First-principles data

scandium zinc gallium germanide Sc3ZnGa3Ge2 (P-62m, #189), (10-10) facet, 11.8 Å film by HSE06 => calculated E_gap 0.00 eV
CsRbInBiI6 (R3, #146) by r2SCAN0 => calculated E_gap 2.09 eV
Sc2VAsO8 (I-4m2, #119) by mBEEF => calculated E_gap 3.59 eV
HfV2Ga4 intermetallic (I4/mmm, #139), (1 0 1) facet, 8.0 Å film by HSEsol => calculated E_gap 0.00 eV [experiment: bulk HfV2Ga4 (I4/mmm): band gap 0 eV (a metal, no gap)]